We ran DFT-LDA on cubic InN4Sc3 (Pm-3m) and found that its theoretical electronic band gap is 0.30 eV.
When rhombohedral Al2As7Ga4In (R3m) (with the lattice vectors of InGa4Al2P7) is calculated with hybrid DFT (HSE06), the theoretical electronic band gap is 1.47 eV.
We ran hybrid DFT (HSE06) on trigonal As4Cu2Sr3Zn2 (P-3m1) (ε_biax = +1.2% in the (0001) plane) (remark: doubtful) and found that its theoretical electronic band gap is 0.45 eV.
When Fe3Al (Fm-3m) (+0.75% uniaxial strain along [110]) is calculated with hybrid DFT (HSE06), the theoretical electronic band gap is 0.00 eV. When unstrained Fe3Al (Fm-3m) is measured, the band gap is 0 eV (metallic, no gap).
We ran revTPSS on La2Ru2GaSi (P4mm) (on the lattice of La2Ru2SnSi) and found that its theoretical electronic band gap is 0.00 eV.
When PuGa (Pm-3m) is calculated with r2SCAN+SOC, the theoretical electronic band gap is 0.00 eV.
When CrIr4 (I4/m) is calculated with optB88-vdW, the theoretical electronic band gap is 0.00 eV.
When Lu2ScAlO6 (C2/m) (-1.5% uniaxial strain along [010]) is calculated with DD-r2SCANH, the theoretical electronic band gap is 6.59 eV.
When trigonal CsF6RbSn (P312) is calculated with PBEsol+D3(BJ) (remark: doubtful: it relaxed to a cell whose proportions differ from the given one's by over 8%), the theoretical electronic band gap is 5.14 eV.
When orthorhombic Br2LiO4Sb3 (Amm2) is calculated with hybrid DFT (HSE06), the theoretical electronic band gap is 2.55 eV.
When CaPt2GaSi (P4/nmm) is calculated with hybrid DFT (HSE06), the theoretical electronic band gap is 0.00 eV.
We ran DSH on tetragonal CdHgS4Zn2 (I-42m) (with the lattice vectors of MgHgZn2S4) and found that its theoretical electronic band gap is 2.42 eV.
When orthorhombic CdMgSe2 (Cmc2_1) is calculated with HSE12s, the theoretical electronic band gap is 1.61 eV.
We ran r2SCAN+rVV10 on trigonal GeSb4Se7 (P-3m1) and found that its theoretical electronic band gap is 0.21 eV.
When Cu2TiSe2Te (Imm2) (+3% biaxial strain in the (001) plane) is calculated with SCAN+rVV10, the theoretical electronic band gap is 0.46 eV.
When tetragonal CdLi2SiTe4 (I-42m) (uniaxially strained by -2.25% along [001]) is calculated with DFT (r2SCAN), the theoretical electronic band gap is 1.65 eV.
We ran DFT (r2SCAN) on triclinic In4Te4Zr (P-1) (uniaxially strained by +2% along [001]) (remark: doubtful: the gap is so narrow that the bands may be crossed or inverted) and found that its theoretical electronic band gap is 0.13 eV.
When orthorhombic As3Ga5InP3 (Pmm2) is calculated with MN12-SX, the theoretical electronic band gap is 1.49 eV.
When Li2TiF6 (P42/mnm) (at 3 GPa) is calculated with hybrid DFT (HSE06), the theoretical electronic band gap is 6.78 eV.
We ran rev-vdW-DF2 on trigonal Pt3S4Se6Ti2 (P3m1) (P = 8 GPa) and found that its theoretical electronic band gap is 0.00 eV.
When monoclinic Br2IOTa (C2/m) is calculated with GW (G0W0 from HSE06), the theoretical electronic band gap is 3.22 eV.
When tetragonal As2La2O2TiZn (P-4m2) (with the lattice vectors of La2TiZnSb2O2) is calculated with vdW-DF-cx, the theoretical electronic band gap is 0.00 eV.
We ran hybrid DFT (HSE06) on tetragonal ClLaNb2NiO7 (P4/mmm) and found that its theoretical electronic band gap is 2.94 eV.
We ran evGW@r2SCAN on monoclinic InN8ScY6 (P2/m) and found that its theoretical electronic band gap is 1.19 eV.
When orthorhombic Ge2NbSi4V2 (Fmm2) is calculated with DFT (r2SCAN), the theoretical electronic band gap is 0.00 eV.
We ran hybrid DFT (HSE06) on monoclinic AsGa3In2P4 (Cm) (uniaxially strained by -2% along [100]) and found that its theoretical electronic band gap is 1.77 eV.
When monoclinic O4Sn3 (P2_1/c) is calculated with SG4, the theoretical electronic band gap is 1.68 eV. When O4Sn3 (P21/c) is measured, the band gap is 2.46 eV (powder, nanostructure, UV-vis diffuse reflectance).
We ran hybrid DFT (HSE06) on CrFeIr2 (Pmmm) (+2% biaxial strain in the (001) plane) and found that its theoretical electronic band gap is 0.00 eV.
We ran hybrid DFT (HSE06) on tetragonal Al2Cu4Y (I4/mmm) and found that its theoretical electronic band gap is 0.00 eV.
When LiIrSn2O6 (R3) (on the lattice of LiIrPb2O6) is calculated with HISS, the theoretical electronic band gap is 2.32 eV.
When monoclinic CuGaTe2 (Pm) ((001) biaxial strain, ε∥ = +1.6%, ε⊥ = 0) is calculated with rev-vdW-DF2, the theoretical electronic band gap is 0.00 eV. Experimentally, unstrained CuGaTe2 (chalcopyrite, I-42d) has a band gap of 1.18 eV.
We ran RS-DDH on rhombohedral NiO (R-3m) (uniaxially strained by +1.5% along [1-100]) (remark: doubtful: the step to a band edge, which was taken from another method's bands, may not hold here) and found that its theoretical electronic band gap is 2.79 eV. As measured, unstrained NiO (R-3m) has a band gap of 4.0 eV (powder, O K-edge x-ray emission and absorption).